DFT results

We ran MACE-MPA-0 (machine-learned potential) on Co3Li2O8Ta (R-3m, No. 166) (remark: without LO-TO splitting) and found that its top zone-centre optical mode is 657 cm^-1.
When AsGa6P4Sb (Pm, No. 6) is calculated with GFN1-xTB (tight binding) (remark: without LO-TO splitting), the top zone-centre optical mode is 324 cm^-1.
We ran DFT-LDA on alpha-tungsten trioxide (P4/nmm, No. 129) (+1.6% (001) biaxial strain) (remark: without LO-TO splitting) and found that its top zone-centre optical mode is 999 cm^-1.
When Co5Fe2Ni3 (P3m1, No. 156) is calculated with SevenNet-0 (machine-learned potential) (remark: without LO-TO splitting), the top zone-centre optical mode is 344 cm^-1.
When 2H-silicon carbide (P6_3mc, No. 186) (-1.5% uniaxial deformation along [11-20]) is calculated with PBE+D3 (remark: without LO-TO splitting), the top zone-centre optical mode is 833 cm^-1. Experimentally, unstrained SiC (3C (zinc blende), F-43m) has a highest zone-centre phonon of 797.5 cm⁻¹ (292 K, FTIR reflectance).
When CGe3O8 (C2, No. 5) is calculated with MACE-MPA-0 (machine-learned potential) (remark: without LO-TO splitting), the top zone-centre optical mode is 947 cm^-1.
When 2H-tungsten diselenide (P6_3/mmc, No. 194) (+1% (0001) biaxial strain) is calculated with GFN1-xTB (tight binding) (remark: without LO-TO splitting), the top zone-centre optical mode is 307 cm^-1. In the lab, unstrained WSe2 (P63/mmc) shows a highest zone-centre phonon of 310 cm⁻¹ (resonant Raman scattering).
We ran GGA-PBE on VC2 (P6/mmm) (on the lattice of VB2) (remark: without LO-TO splitting) and found that its top zone-centre optical mode is 385 cm^-1.
We ran MACE-MPA-0 (machine-learned potential) on Al2LuO6Y (Pm, No. 6) (remark: without LO-TO splitting) and found that its top zone-centre optical mode is 641 cm^-1.
We ran EAM (force field) on AgCoCu2 (C2/m, No. 12) (remark: without LO-TO splitting) and found that its top zone-centre optical mode is 249 cm^-1.
We ran MACE-MPA-0 (machine-learned potential) on N6NbW3Zr2 (P3m1, No. 156) (remark: without LO-TO splitting) and found that its top zone-centre optical mode is 521 cm^-1.
We ran r²SCAN on MoSi2-type AlAu2 (I4/mmm) (on the lattice of MnAu2) (remark: without LO-TO splitting) and found that its top zone-centre optical mode is 173 cm^-1.
When WC-type NbN (P-6m2) (-1% biaxial strain in the (0001) plane) is calculated with PET-MAD-S 1.6 (machine-learned potential) (remark: without LO-TO splitting), the top zone-centre optical mode is 525 cm^-1.
We ran GGA-PBEsol on As2AuBaIn (P3m1, No. 156) (-1.5% uniaxial deformation along [0001]) (remark: without LO-TO splitting) and found that its top zone-centre optical mode is 203 cm^-1.
We ran GGA-PBEsol on AlN3Sc2 (Immm, No. 71) (remark: without LO-TO splitting) and found that its top zone-centre optical mode is 624 cm^-1.
We ran PET-MAD-S 1.6+D3(BJ) (machine-learned potential) on rock-salt zinc oxide (remark: without LO-TO splitting) and found that its top zone-centre optical mode is 270 cm^-1. Experiment gives ZnO (P63mc) a highest zone-centre phonon of 552 cm⁻¹ (the silent B1 mode, at 10 K, by inelastic neutron scattering, on a single crystal).
When CaCdO2 (P4/mmm, No. 123) is calculated with MACE-MPA-0 (machine-learned potential) (remark: without LO-TO splitting), the top zone-centre optical mode is 582 cm^-1.
When Hf2ZrTiO8 (C222) (+1% biaxial strain in the (001) plane) is calculated with r²SCAN (remark: without LO-TO splitting), the top zone-centre optical mode is 830 cm^-1.
When zinc sulfide (P6_3mc, No. 186) (at the lattice parameters of ZnSe) is calculated with GGA-PBEsol (remark: without LO-TO splitting), the top zone-centre optical mode is 270 cm^-1. Measurements on unstrained ZnS (F-43m) find a highest zone-centre phonon of 277.5 cm⁻¹ (16 K, Raman scattering).
We ran SevenNet-l3i5 (machine-learned potential) on GeO4Sn (Cmmm, No. 65) (+3% (001) biaxial strain) (remark: without LO-TO splitting) and found that its top zone-centre optical mode is 707 cm^-1.
We ran MACE-MPA-0 (machine-learned potential) on Cr2N3Ta4 (C2/m, No. 12) (remark: without LO-TO splitting) and found that its top zone-centre optical mode is 489 cm^-1.
When Be2HfCo (Fm-3m) is calculated with MACE-MPA-0 (machine-learned potential) (remark: without LO-TO splitting), the top zone-centre optical mode is 510 cm^-1.
We ran PET-OMat-S+D3(BJ) (machine-learned potential) on BiSbSe2Te (R3m, No. 160) (remark: without LO-TO splitting) and found that its top zone-centre optical mode is 178 cm^-1. Experimentally, it has a highest zone-centre phonon of 186.6 cm⁻¹ (5 K, polarised Raman scattering).
When In4SbAs3 (P-43m) (+2% biaxial strain in the (001) plane) is calculated with GGA-PBEsol (remark: without LO-TO splitting), the top zone-centre optical mode is 199 cm^-1.